When a free-standing 2D crystal of NiTe (space group R3m) (1-layer slab) is calculated with HSE12s+SOC, the work function Φ is 5.20 eV.
We ran SevenNet-0 (machine-learned potential) on a ZrGeO<sub>4</sub>(101) slab (space group I4<sub>1</sub>/a) (8.8 Å slab) and found that its E<sub>surf</sub> is 1.31 J/m².
When a free-standing 2D crystal of PbAt<sub>2</sub> (space group P6<sub>3</sub>mc) (1-layer slab) is calculated with GGA-PBEsol, the CBM depth below vacuum is 3.92 eV.
When a titanium atom occupying a nickel lattice site in NiAl<sub>2</sub>O<sub>4</sub> (space group I4<sub>1</sub>/amd) (1 in every 4 substituted) is calculated with GGA-PBEsol, the lattice parameter a is 5.716 Å, the unit-cell parameter c is 8.150 Å, the mean dopant–neighbour distance over the 4 closest atoms is 1.880 Å and the volume change per atom is 1.371 %.
When a Ti<sub>2</sub>CoIn(100) slab (space group C2/m) (12.3 Å slab) is calculated with HSEsol, the work function Φ is 3.01 eV.
We ran GGA-PBEsol on a molybdenum atom occupying a vanadium lattice site (site 1 of 2) in Ta<sub>2</sub>NbV<sub>2</sub>N<sub>5</sub> (space group P3m1) (1 in every 8 substituted) and found that its DOS near E<sub>F</sub> (about ±0.4 eV) is 0.125 states/eV per atom.
We ran HISS on PdF<sub>4</sub> (space group Cmce) (remark: doubtful) and found that its calculated band gap is 1.85 eV.
When MgPt<sub>2</sub>In (space group I4/mmm) is calculated with GGA-PBEsol, the lowest q = 0 optical phonon frequency ν<sub>opt</sub> (minus sign if imaginary) is 82.40 cm⁻¹.
When a neutral missing oxygen atom (5-fold site) in Sr<sub>2</sub>CrNbO<sub>6</sub> (space group C2/m) (30-atom host supercell, chemical potentials taken from the elemental phases) is calculated with HSE (remark: not the ground state; doubtful: it includes the strain energy of another functional's geometry), the E<sub>f</sub> is 5.66 eV.
We ran rVV10 on CaFAt (space group P4/nmm) and found that its conduction-band effective mass is 0.22 mₑ.
We ran HSE on Ba<sub>2</sub>CaSnTe<sub>4</sub> (space group P2/m) and found that its conduction-band effective mass is 0.39 mₑ.
When Ir<sub>2</sub>Rh (space group I4/mmm) is calculated with PBEsol+DMFT, the maximum dynamically screened moment of a d shell in the paramagnetic state is 0.099 μB, the largest instantaneous d-shell magnetic moment is 1.288 μB and the QP mass enhancement is 1.059.
We ran HISS on Sr<sub>2</sub>OPo (space group P4/nmm) and found that its calculated band gap is 2.95 eV.
When a MnAlSi(110) slab (space group I4mm) (8.5 Å slab) is calculated with optPBE-vdW, the E<sub>surf</sub> is 1.83 J/m².
When W substituting for Hf in HfCoSi (space group Pnma) (1 in 8) is calculated with HSE03, the DOS near E<sub>F</sub> (about ±0.4 eV) is 0.430 states/eV per atom.
We ran r²SCAN on a (001)-oriented film of Ti<sub>2</sub>NbGe<sub>6</sub> (approximately 14 Å in thickness, {0001}-oriented in the parent hexagonal frame, molybdenum in place of the outermost titanium) and found that its DOS near E<sub>F</sub> (about ±0.2 eV) is 0.584 states/eV per atom.
We ran mBEEF on PtPdGe2 (space group Pmn21) (remark: doubtful: it includes the strain energy of another functional's geometry) and found that its enthalpy of formation is -0.59 eV/atom.
When a Co<sub>3</sub>Al<sub>4</sub>(11-20) slab (space group R3m) (4.1 Å slab) is calculated with r²SCAN (remark: doubtful), the work function Φ is 4.26 eV.
We ran r²SCAN+D3(BJ) on a neutral missing selenium atom (site 3 of 7) in TaSn<sub>3</sub>SSe<sub>7</sub> (space group Pm) (24-site supercell) and found that its DOS near E<sub>F</sub> (about ±0.4 eV) is 0.304 states/eV per atom.
When a germanium atom occupying a thallium lattice site in TlGaF<sub>6</sub> (space group R-3) (1 in every 4 substituted) is calculated with GGA-PBEsol, the calculated maximum bandgap in the neighbourhood of the Fermi energy is 2.573 eV and the calculated energy separation between the highest filled and lowest empty states is 0.000 eV.
When Pb<sub>2</sub>Cd<sub>2</sub>S<sub>3</sub>Te (space group Cm) is calculated with HSE, the atomic volume is 26.3 A^3/atom.
We ran r²SCAN on a CsGeBiBr<sub>6</sub>(11-20) slab (space group P312) (3.6 Å slab) and found that its E<sub>surf</sub> is 0.14 J/m².
We ran vdW-DF-cx on a rhodium atom occupying a platinum lattice site in pyrite-type PtN<sub>2</sub> (1 in every 16 substituted) and found that its calculated maximum bandgap in the neighbourhood of the Fermi energy is 1.195 eV and its calculated energy separation between the highest filled and lowest empty states is 0.000 eV.
We ran r²SCAN+D3(BJ) on IrGaO<sub>4</sub> (space group I4<sub>1</sub>md) and found that its DOS near E<sub>F</sub> (about ±0.4 eV) is 0.351 states/eV per atom.
When Sc<sub>2</sub>Co<sub>3</sub>Cu<sub>4</sub> (space group Fmmm) is calculated with GGA-PBEsol, the total magnetic moment per atom is 0.34 μB/atom.
When a tin atom occupying a germanium lattice site in GeSiO<sub>4</sub> (space group I-4) (1 in every 5 substituted) is calculated with r²SCAN, the substitution energy E<sub>sub</sub> is 0.99 eV.
We ran PET-MAD-S 1.6 (machine-learned potential) on Ca3PbH2 (space group Cmcm) and found that its atomic volume is 22.3 A^3/atom. Experimentally, it has a volume of 22.45 Å³/atom (296 K, diffraction).
When FrYO<sub>2</sub> (space group P6<sub>3</sub>/mmc) is calculated with BEEF-vdW (remark: doubtful: it includes the strain energy of another functional's geometry), the enthalpy of formation is -2.63 eV/atom.
We ran HSE on Zr<sub>3</sub>GeO<sub>8</sub> (space group P-43m) and found that its bulk modulus B<sub>0</sub> is 241 GPa.
When a germanium atom occupying an aluminum lattice site in Ti<sub>6</sub>Al<sub>2</sub>N (space group P-3m1) (1 in every 6 substituted) is calculated with r²SCAN, the substitution energy E<sub>sub</sub> is -0.53 eV.
We ran r²SCAN+rVV10 on a neutral Ga vacancy (next to 2 As and 2 Sb) in In2Ga3As4Sb (space group Cm) (30-atom cell, from the pure elements) (remark: doubtful) and found that its E<sub>f</sub> is 2.92 eV.
When a Pt<sub>2</sub>AuZn<sub>7</sub>(11-20) slab (space group P3m1) (6.4 Å slab) is calculated with HSE (remark: doubtful), the DOS near E<sub>F</sub> (about ±0.2 eV) is 0.339 states/eV per atom.